First-principles data

According to GGA-PBEsol, 2H-SiC (P63mc) (-1.5% biaxial strain in the (0001) plane) has an out-of-plane strain ε⊥ for the (0001) orientation of 0.315 %.

At the GGA-PBEsol level, cubic TiMo (No. 221) shows a mean atomic volume of 15.3 Å3/atom.

At the PET-OMat-S (machine-learned potential) level, ZnGeN2 (R-3m) (+1.2% biaxial strain in the (0001) plane) shows a mean atomic volume of 10.0 Å3/atom. Experiment gives unstrained ZnGeN2 (Pna21) a volume of 11.40 Å³/atom (diffraction).

At the GGA-PBEsol level, IrCu (P4/mmm) shows an enthalpy of formation of 0.29 eV per atom.